Calculated properties

orthorhombic RbBeF3 [P212121], V_F^0 center (site 3 of 3), 40-atom host supercell by r2SCAN -> total magnetization of the cell 1 Bohr magnetons, maximum local spin moment 0.063 Bohr magnetons
MgPtO3 [R3c] by MN15-L -> median optical excitation energy 4.499 eV
orthorhombic lithium peroxide [Pnma], (001) face, 12.3 Å thick film by HISS -> calculated bandgap 4.77 eV [experiment: bulk LiO (P63/mmc): optical gap = 3.0 eV (powder, 295 K, UV/Vis diffuse reflectance)]
orthorhombic Cu2FeGeSe4 [Fmm2], Zn_Cu center, sublattice concentration 1/8 by PBEsol+DMFT -> largest local d moment surviving at long times in the paramagnet 2.994 Bohr magnetons, maximum equal-time d-shell moment 3.094 Bohr magnetons